First-principles data

GFN1-xTB (tight binding) run on ordered Sn₀.₄Si₀.₆ (Cm) finished: volume = 25.7 Å³ per atom
DFT-PBE run on SrMn2As2 (P-3m1), -0.8% biaxial strain in the (0001) plane finished: net magnetic moment = 0.00 μB per atom
PET-OMat-S (machine-learned potential) run on TiCoNi₂Si₈ (Cmmm) finished: formation energy = -0.25 eV per atom
HSE06@PBE run on MoSSe (P6₃mc) (remark: doubtful: the k-points may have missed a band edge, or a crossing of bands) finished: calculated band gap = 1.12 eV [experiment: MoSSe (Janus 1H monolayer, P3m1): optical gap 1.75 eV (monolayer, 77 K, photoluminescence)]
DFT-PBE run on Ca3SbVO7 (I4mm) finished: lattice constant a = 3.931 Å, lattice constant c = 20.29 Å, density = 4.289 g/cm³, mean distance to the nearest neighbour = 2.064 Å
PET-OMat-S (machine-learned potential) run on NiAs-type niobium monosulfide finished: energy relative to the P-6m2 structure = 334.4 meV/atom
DFT-PBE run on ordered InP₀.₂As₀.₄Sb₀.₄ (R3m) finished: lattice constant a = 4.466 Å, lattice constant c = 54.82 Å, density = 5.252 g/cm³, mean distance to the nearest neighbour = 2.701 Å, shortest distance from In to its first shell of neighbours = 2.578 Å, longest distance from In to its first shell of neighbours = 2.869 Å
DFT-PBEsol run on MgGeI₄, two-dimensional crystal, in the CdGeI₄ lattice finished: ionization potential = 5.87 eV
MACE-MPA-0 (machine-learned potential) run on CuCd₂GaTe₄ (Cm) finished: bulk modulus = 38 GPa
DFT-PBE run on LaVSb₃ (Pbcm) finished: volume = 26.0 Å³ per atom
WC run on WP (tungsten phosphide) (P6̄m2), -3% equibiaxial strain in (0001) finished: volume = 13.8 Å³ per atom [experiment: unstrained WP (Pnma): volume 14.39 Å³/atom (diffraction)]
DFT-PBE run on WMoS4, sheet, +0.5% biaxial strain in its plane finished: energy relative to the unstrained cell = 0.641 meV/atom, mean in-plane stress, positive in tension = 0.834 N/m
DFT (r2SCAN) run on PbSrHf₂O₆ (P4/mmm) finished: calculated smallest direct gap = 4.065 eV
PBE+D3 run on ZnSnO₂, two-dimensional crystal (remark: doubtful) finished: ionization potential = 4.14 eV
DFT-PBE run on GeBiSbTe4, sheet finished: electron affinity = 4.22 eV
PW91 run on C40 tantalum disilicide (remark: doubtful: it includes the strain energy of another functional's geometry) finished: energy relative to the P6222 structure = -0.04 meV/atom